Simulation summary

| Compound | Symmetry | Case | experiment | Functional | Remark | Result |
|---|---|---|---|---|---|---|
| Zn2SeTe | P3m1 | Cd substituting for Zn (next to 3 Se and 1 Te), 1 in 18 | undoped ZnSe0.5Te0.5 (alloy, F-43m): band gap 2.3 eV | GGA-PBEsol | - | calculated largest eigenvalue gap in the neighborhood of the Fermi level 0.496 eV; calculated energy separation between the highest filled and lowest empty states 0.496 eV |
| KRbH2 | P4/mmm | - | - | PBE0@PBE | - | calculated largest eigenvalue gap in the neighborhood of the Fermi level 4.561 eV; calculated energy separation between the highest filled and lowest empty states 4.561 eV |
| MgO | Fm-3m | - | band gap 7.7 eV (approximate) | HSE | - | calculated largest eigenvalue gap in the neighborhood of the Fermi level 6.202 eV; calculated energy separation between the highest filled and lowest empty states 6.202 eV |
| ordered W$_{0.75}$Mo$_{0.25}$S$_{2}$ | Pmm2, No. 25 | bromine at the sulfur position (Br$_{\mathrm{S}}$) (site 1 of 4), 1-in-16 replacement | W0.75Mo0.25S2 (alloy, P63/mmc): optical gap 1.9 eV (1 layer, reflectance contrast at room temperature) | optB88-vdW | - | calculated largest eigenvalue gap in the neighborhood of the Fermi level 0.570 eV; calculated energy separation between the highest filled and lowest empty states 0.000 eV |
| ordered In$_{0.5}$Ga$_{0.5}$P$_{0.75}$As$_{0.25}$ | R3m, No. 160 | - | - | PBE0 | - | calculated largest eigenvalue gap in the neighborhood of the Fermi level 1.686 eV; calculated energy separation between the highest filled and lowest empty states 1.686 eV |
| YSc$_{2}$InN$_{4}$ | I$\bar{4}$m2, No. 119 | hafnium at the scandium position (Hf$_{\mathrm{Sc}}$) (site 1 of 2), 1-in-8 replacement | - | GGA-PBE | - | calculated largest eigenvalue gap in the neighborhood of the Fermi level 0.793 eV; calculated energy separation between the highest filled and lowest empty states 0.000 eV |
| Ca$_{4}$GeN$_{4}$ | P2$_{1}$/c, No. 14 | - | - | HSE | - | calculated largest eigenvalue gap in the neighborhood of the Fermi level 2.500 eV; calculated energy separation between the highest filled and lowest empty states 2.500 eV |
| ordered Ga$_{0.5}$Al$_{0.5}$N | P3m1, No. 156 | manganese at the aluminum position (Mn$_{\mathrm{Al}}$) (site 1 of 2), 1-in-8 replacement | - | HSEsol | - | calculated largest eigenvalue gap in the neighborhood of the Fermi level 1.620 eV; calculated energy separation between the highest filled and lowest empty states 0.997 eV; max. atomic spin moment m$_{s}$ 3.722 μ_B |
| K$_{3}$TaO$_{8}$ | I$\bar{4}$2m, No. 121 | - | - | HSE | - | calculated largest eigenvalue gap in the neighborhood of the Fermi level 5.423 eV; calculated energy separation between the highest filled and lowest empty states 5.423 eV |
| tantalum(V) oxide | Pmmn, No. 59 | - | Ta2O5 (Amm2): band gap 4.0 eV (powder, diffuse reflectance) | HSEsol | - | calculated largest eigenvalue gap in the neighborhood of the Fermi level 3.499 eV; calculated energy separation between the highest filled and lowest empty states 3.499 eV |
| ordered Ge$_{0.25}$Si$_{0.75}$O$_{2}$ | P$\bar{4}$, No. 81 | neutral missing oxygen atom (V$_{\mathrm{O}}$) (next to 1 Ge and 1 Si), 24-atom supercell | - | HSE06@PBE | - | calculated largest eigenvalue gap in the neighborhood of the Fermi level 6.590 eV; calculated energy separation between the highest filled and lowest empty states 6.590 eV |
| ordered AlSe$_{0.5}$S$_{0.5}$ | P$\bar{6}$m2, No. 187 | neutral sulfur self-interstitial (S$_{\mathrm{i}}$), +1.5% biaxial strain in the (0001) plane of the ordered structure, 32-atom supercell | - | PBE+D3(BJ) | - | calculated largest eigenvalue gap in the neighborhood of the Fermi level 1.174 eV; calculated energy separation between the highest filled and lowest empty states 1.174 eV |
| ZnSnAsP | Cc, No. 9 | - | - | r²SCAN+D3(BJ)-ATM | - | calculated largest eigenvalue gap in the neighborhood of the Fermi level 0.761 eV; calculated energy separation between the highest filled and lowest empty states 0.761 eV |
| LiGeTaO$_{5}$ | C2/c, No. 15 | sodium at the lithium position (Na$_{\mathrm{Li}}$), 1-in-4 replacement | - | PBE+U | - | calculated largest eigenvalue gap in the neighborhood of the Fermi level 3.737 eV; calculated energy separation between the highest filled and lowest empty states 3.737 eV |
| TiSn2S6 | - | Sb substituting for Sn in a sheet, 1 in 6 | - | SCAN | - | calculated largest eigenvalue gap in the neighborhood of the Fermi level 0.488 eV; calculated energy separation between the highest filled and lowest empty states 0.000 eV |
| CsH2PO4 | P21/m | neutral H vacancy (1-fold site), 32-atom cell | - | PBE0@PBE | - | calculated largest eigenvalue gap in the neighborhood of the Fermi level 4.937 eV; calculated energy separation between the highest filled and lowest empty states 2.956 eV; net spin magnetic moment per cell 1 μ_B; max. atomic spin moment m$_{s}$ 0.339 μ_B |
| Ba$_{2}$YInTe$_{5}$ | P2$_{1}$, No. 4 | neutral antisite tellurium on the indium sublattice (Te$_{\mathrm{In}}$), 36-atom supercell | undoped Ba2YInTe5 (Cmc21): band gap 1.36 eV (powder, diffuse reflectance) | r²SCAN | - | calculated largest eigenvalue gap in the neighborhood of the Fermi level 0.653 eV; calculated energy separation between the highest filled and lowest empty states 0.653 eV |
| WMoSe4 | P-3m1 | Br substituting for Se (site 2 of 4), 1 in 24 | Mo0.5W0.5Se2 (monolayer, P63/mmc): optical gap 1.57 eV (monolayer, 300 K, photoluminescence) | PBE+D3(BJ) | doubtful | calculated largest eigenvalue gap in the neighborhood of the Fermi level 0.399 eV |
| ordered In$_{0.5}$Ga$_{0.5}$AlO$_{3}$ | R3, No. 146 | - | - | PBE0@PBE | - | calculated largest eigenvalue gap in the neighborhood of the Fermi level 5.655 eV; calculated energy separation between the highest filled and lowest empty states 5.655 eV |
| ordered WS$_{1.5}$Se$_{0.5}$ | P3m1, No. 156 | - | - | HSE03 | - | calculated largest eigenvalue gap in the neighborhood of the Fermi level 1.236 eV; calculated energy separation between the highest filled and lowest empty states 1.236 eV |
| Be$_{5}$ZnO$_{6}$ | Cm, No. 8 | neutral missing beryllium atom (V$_{\mathrm{Be}}$) (site 5 of 5), 36-atom supercell | - | PBE0+D4 | - | calculated largest eigenvalue gap in the neighborhood of the Fermi level 5.762 eV; calculated energy separation between the highest filled and lowest empty states 0.000 eV; net spin magnetic moment per cell 2 μ_B; max. atomic spin moment m$_{s}$ 0.349 μ_B |
| NaReO4 | C2/c | - | - | HSEsol | - | calculated largest eigenvalue gap in the neighborhood of the Fermi level 4.852 eV; calculated energy separation between the highest filled and lowest empty states 4.852 eV |
| ordered W$_{0.25}$Mo$_{0.75}$Se$_{2}$ | P$\bar{6}$m2, No. 187 | neutral missing selenium atom (V$_{\mathrm{Se}}$) (site 1 of 4), 36-atom supercell | - | DFT-LDA | - | calculated largest eigenvalue gap in the neighborhood of the Fermi level 0.673 eV; calculated energy separation between the highest filled and lowest empty states 0.673 eV |
| fluorite calcium fluoride | - | - | optical gap 11.11 eV (single crystal, synchrotron normal-incidence reflectance) | GGA-PBEsol | - | calculated largest eigenvalue gap in the neighborhood of the Fermi level 7.211 eV; calculated energy separation between the highest filled and lowest empty states 7.211 eV |
| ZrSi$_{3}$O$_{8}$ | P3, No. 143 | - | - | GGA-PBE | - | calculated largest eigenvalue gap in the neighborhood of the Fermi level 5.431 eV; calculated energy separation between the highest filled and lowest empty states 5.431 eV |
| ScAl3C3 | P63/mmc | Sn substituting for Al (4-fold site), 1 in 18 | - | LAK | - | calculated largest eigenvalue gap in the neighborhood of the Fermi level 0.542 eV; calculated energy separation between the highest filled and lowest empty states 0.000 eV |
| ordered In$_{0.5}$Al$_{0.5}$As$_{0.5}$Sb$_{0.5}$ | Pmm2, No. 25 | - | - | mBJ | - | calculated largest eigenvalue gap in the neighborhood of the Fermi level 0.650 eV; calculated energy separation between the highest filled and lowest empty states 0.650 eV |
| beta-AgI | P63mc | - | band gap 2.8 eV | GGA-PBEsol | - | calculated largest eigenvalue gap in the neighborhood of the Fermi level 1.232 eV; calculated energy separation between the highest filled and lowest empty states 1.232 eV |
| barium tetrafluorostannate | P4/nmm, No. 129 | gallium at the tin position (Ga$_{\mathrm{Sn}}$), 1-in-4 replacement | - | PBE0@PBE | doubtful | calculated largest eigenvalue gap in the neighborhood of the Fermi level 2.639 eV |
| Cd2ZnS3 | P3m1 | - | - | HSE | - | calculated largest eigenvalue gap in the neighborhood of the Fermi level 2.270 eV; calculated energy separation between the highest filled and lowest empty states 2.270 eV |
| ordered Si$_{0.5}$Ge$_{0.5}$ | P$\bar{3}$m1, No. 164 | boron at the silicon position (B$_{\mathrm{Si}}$) (next to 4 Si), 1-in-16 doping, with -1.2% equibiaxial strain parallel to (0001) | Si0.5Ge0.5 (alloy, amorphous): optical gap 1.43 eV (film, hydrogenated a-Si,Ge:H, about 50 at.% Ge, magnetron sputtered, Tauc plot) | r²SCAN | - | calculated largest eigenvalue gap in the neighborhood of the Fermi level 0.386 eV; calculated energy separation between the highest filled and lowest empty states 0.000 eV |
| WMoS4 | P-6m2 | V substituting for Mo, 25% V | undoped WMoS4 (alloy, P63/mmc): band gap 1.4 eV (photoluminescence at ambient conditions) | r²SCAN+D3(BJ)-ATM | - | calculated largest eigenvalue gap in the neighborhood of the Fermi level 0.872 eV; calculated energy separation between the highest filled and lowest empty states 0.000 eV |